CuPt-ordered GaAlAs2
functional: AMSET without the carriers' screening of phonons (r2SCAN's bands fitted to HSE06's, with spin-orbit coupling)
AMSET-calculated hole mobility μ_h at 600 K: 87 cm²/Vs
AMSET power factor S²σ at optimal hole doping at 600 K: 30.7 μW/(cm K²)
Seebeck coefficient calculated with AMSET at 600 K and a hole concentration of 10¹⁹ cm⁻³: 375 μV/K
ZT_max (p-type, T = 600 K, κ_ph assumed): 0.98
AMSET hole mobility along the second-best axis at 600 K: 93 cm²/Vs
polar optical phonon scattering rate of holes in the pure crystal at 600 K: 35.0 per ps

monoclinic BaCaPd intermetallic [P2_1/c, No. 14]
functional: DFT-r2SCAN
imaginary part of the interband dielectric function averaged over 800–2500 nm: 30.7
mean absorption cross section per unit volume of a small sphere in water at wavelengths from 700 to 1350 nm: 8.5 μm² per μm³
mean absorption cross section per unit volume of a small sphere in water at wavelengths from 400 to 700 nm: 31.9 μm² per μm³

cubic BiRhTe (bismuth rhodium telluride) [P2_13, No. 198]
functional: HSEsol
net magnetization: 0.00 μB per atom

tetragonal Cd4BeSe5 (cadmium beryllium selenide) [I-4, No. 82]
functional: r2SCAN with independent particles and G0W0's gap, where absorption reaches 1 per μm
absorption onset (α = 1 μm⁻¹): 2.25 eV

K2Ni5Si4 [C2/m]
functional: r2SCAN, with independent particles
film extinction coefficient at 365 nm: 1.76
real part of the film's complex refractive index at 365 nm: 1.76

YHfNi [Cmcm]
functional: r2SCAN+rVV10
theoretical density: 8.32 g/cm3
energy relative to the most stable decomposition products: 113 meV/atom
cohesive energy of the solid: 5.53 eV atom⁻¹
electronic DOS g(E_F): 0.66 per eV per atom

Cu2MgSiS4 [I-42m]
functional: DFT-r2SCAN
theoretical density: 3.44 g/cm3
energy relative to the most stable decomposition products: 3 meV/atom
cohesive energy of the solid: 4.09 eV atom⁻¹
observed: Cu2MgSiS4 (orthorhombic, Pmn21): density = 3.392 g/cm³ (from X-ray cell)

hexagonal SrIn2P2 (strontium indium phosphide) [P6_3/mmc, No. 194]
functional: G₀W₀@r2SCAN, with spin-orbit coupling where it matters, averaged at 300 K, over all directions
avg. m_h* at the G0W0 level: 0.203 m_0

monoclinic yttrium calcium oxyborate [Cm, No. 8]
functional: BSE on r2SCAN
O K-edge XLD: 2.40 Mb
BSE core-exciton binding energy of the first O K-edge peak: 0.7 eV

tetragonal Y4GeS3 [I4/mmm, No. 139]
functional: phonons alone in r2SCAN, at 300 K
r2SCAN electron mean free path at 300 K, including any spin-orbit correction: 8.8 nm
r2SCAN electron-phonon resistivity at 300 K, SOC-corrected where applicable: 20.81 μΩ-cm

tetragonal BeCdGe2P4 [I-4, No. 82]
functional: strained cells' levels (r2SCAN, without spin-orbit coupling)
DP constant for holes: 2.5 eV

zincospiroffite (Zn2Te3O8)
functional: PBE0
atomic volume: 15.1 Å3/atom
observed: volume = 14.82 Å³/atom (diffraction)

zincblende GeSi [F-43m, No. 216]
functional: DFT-PBEsol
refractive index from the PBEsol electronic dielectric constant: 4.13
energy of the lowest phonon connecting the band edges: 12.1 meV

triclinic Hf3SnO8 (hafnium tin oxide) [P-1, No. 2]
functional: DFT-r2SCAN
theoretical density: 9.30 g/cm3
energy relative to the most stable decomposition products: 41 meV/atom
cohesive energy of the solid: 7.03 eV atom⁻¹

orthorhombic europium(II) metaborate [Pbcn, No. 60]
functional: DFT-r2SCAN
heat of formation: -2.87 eV atom⁻¹

tetragonal In2Ga intermetallic [I4/mcm, No. 140]
functional: anisotropic Eliashberg theory in PBEsol
superconducting transition temperature from anisotropic Eliashberg theory: 4.2 K